Calculated properties

formula	symmetry	system	measured	method	computed Eg [eV]
rhombohedral ordered W0.5Mo0.5B2	R-3m	-	-	PW91	0.00
cubic TiZrCa2O6	Fm-3m	-	-	revPBE	2.58
trigonal AlScP2	P3m1	-	-	DFT-HSE06	2.53
tetragonal Ga3W	I4/mmm	-	-	DFT-PBE	0.00
monoclinic GaIn5P6	Pm	-	-	DFT-r2SCAN	1.22
Hf2ZrO6	P-3m1	at 10 GPa	-	RPBE	3.64
rhombohedral ordered GaP0.2As0.8	R3m	biaxially strained by +1.5% in the (0001) plane	GaP0.2As0.8 (alloy, F-43m): band gap = 1.67 eV (polycrystal, 1e+17 carriers per cm³, 300 K, direct, electroreflectance)	PBE+D3(BJ)	0.43
monoclinic SnHfO4	P21/m	(010) plane strained biaxially by +1%, remaining dimensions unchanged	-	DFT-PBEsol	2.57
Ga3NAsSb	P3m1	-	-	DFT-PBEsol	0.00
SiO2	I-4	-1.5% biaxial strain in the (110) plane	unstrained SiO2 (phase not stated): band gap = 9.0 eV (300 K)	PBE+D3	5.76
tetragonal bismuth oxyselenide (Bi2O2Se)	I4/mmm	biaxially strained by +0.8% in the (110) plane	-	RPBE	0.28
Al3PAs2	P3m1	on the lattice of Ga3PAs2	-	PBE+D3	1.49
InGa4N5	R3m	-	InGa4N5 (alloy, P63mc): band gap = 2.58 eV (film, 51 nm, band-edge photoluminescence peak)	DFT-PBE	0.52
orthorhombic Ti2ZrBa3O9	Pmm2	-	-	HSEsol	3.54
half-Heusler SnPdZr	-	-	-	DFT-HSE06	0.66
orthorhombic AgYSTe	Pmm2	-	-	WC	0.19
monoclinic GeSi2O6	C2	biaxially strained by +1.6% in the (100) plane	-	DFT-PBEsol	4.64
orthorhombic ordered Sn0.125Si0.875	Pmm2	-	-	RPBE	0.33
rhombohedral MoTaC2	R-3m	at a pressure of 9 GPa	-	WC	0.00
orthorhombic W3NbS8	Imm2	(010) plane strained biaxially by -3%, remaining dimensions unchanged	-	DFT (LDA)	0.00
BaFCl	F-43m	at 8 GPa	-	PBE0	8.88
monoclinic CdZnBe2O4	Pm	-1% strain applied along the [100] axis	-	DFT-PBE	1.53
MnP-type platinum monogermanide	-	-1% strain applied along the [010] axis	unstrained PtGe (B31, Pnma): band gap = 0 eV (a metal, no gap)	DFT-PBEsol	0.00
hexagonal ordered Si0.25Ge0.75	P-6m2	+1% strain applied along the [1-100] axis	-	B3PW91	1.16
diopside (calcium magnesium metasilicate)	C2/c	-0.75% strain applied along the [010] axis	-	PBE+D3(BJ)	4.94
tetragonal MoTiSr3O7	I4mm	-1.6% strain applied along the [100] axis	-	DFT-PBEsol	0.00
Ruddlesden-Popper Sr2ZrO4	I4/mmm	+2.4% biaxial strain in the (001) plane, other dimensions held	-	revTPSS	3.09
trigonal Al4Ga2PAs5	P3m1	-	-	rev-vdW-DF2	0.97
trigonal PbGe2Se3	P-3m1	same cell size and shape as PbSn2Se3	-	DFT-HSE06	0.86
trigonal GaBPAs	P3m1	biaxially strained by -1.6% in the (0001) plane	-	DFT (LDA)	0.00
cubic Sc3BPb	Pm-3m	applied [110]–[001] shear of +3%	-	rSCAN	0.00
trigonal ordered WSe1.5Te0.5	P-3m1	-	-	HSE06@PBE	0.90